Calculated properties

formula  space group  system  theory  remark  V/N [A^3/atom]  experiment
Y2Pd4In3  P-3m1  -  r²SCAN  -  19.8  -
Cr4WTa5  P4/mmm, No. 123  -  HISS  -  15.0  -
MnCu2SO6  R3  -  GGA-PBEsol  doubtful  9.5  -
N  C2221, No. 20  at 1.5 GPa  PET-OMAD-S+D3(BJ) (machine-learned potential)  -  16.9  -
Rh2O3(II)-type Ga2O3  -  -  r²SCAN  -  9.5  Ga2O3 (C2/m): volume 10.44 Å³/atom (273 K, diffraction)
Sn2InAg12  I4/m, No. 87  -  r²SCAN  -  18.4  -
WMoS4  P-6m2  -  rev-vdW-DF2  -  17.9  -
Pb2W2S5Se3  P3m1, No. 156  -  rev-vdW-DF2  -  21.9  -
Sn6Se5Te  C2/m  at 2 GPa  SevenNet-0 (machine-learned potential)  -  27.5  -
SnPt3  Pmmn, No. 59  -  GGA-PBEsol  -  16.2  SnPt3 (Pm-3m): volume 16.00 Å³/atom (diffraction)
GaAgSTe  Ima2, No. 46  at 4.5 GPa  GGA-PBEsol  doubtful: two programs disagree under PBEsol  20.8  -
SrPb4Se4S  Immm  -  HSE06  -  29.1  -
Ni3Pt2CoFe2  Pmmm, No. 47  at 16 GPa  r²SCAN  -  11.5  -
Sc4NiPd2Zn  R-3m  -  MACE-MPA-0 (machine-learned potential)  -  17.8  -
Si2CP4  Aea2  -  HSE06  -  20.8  -
RhMnHf2  P4/mmm, No. 123  -  r²SCAN-L  -  16.4  -
Ni3RuCu3Mo  Amm2, No. 38  -  SevenNet-0 (machine-learned potential)  -  12.3  -
CuPbSeF  P4/nmm, No. 129  -  r²SCAN  -  18.4  -
IrTa9  C2/m, No. 12  -2% uniaxial strain along [010]  r²SCAN  -  17.5  -
Nb2TaVPb4Sb4  I4mm  -  GGA-PBEsol  -  22.5  -
SnCdAg2S2Se2  P1, No. 1  -  r²SCAN  -  26.5  -
TiHfO4  P-421m, No. 113  -1.6% biaxial strain in the (001) plane  GGA-PBEsol  -  11.1  -
AlSc2Si2  Immm, No. 71  -  r²SCAN  -  17.5  -
MnSn2Se3S3  Cm, No. 8  +1% biaxial strain in the (001) plane  rVV10  -  24.0  -